First-principles data

## AlB2-type CrB2 (space group P6/mmm), -0.5% uniaxial strain along [0001]
DFT (LDA) results
density of states within about 0.4 eV of the Fermi energy: 0.654 states/eV per atom
largest atomic spin magnetic moment: 1.377 μB
lab value: unstrained CrB2 (hexagonal C32 (AlB2-type), P6/mmm): ordered moment 0.5 μB (single crystal, for Cr, neutron scattering)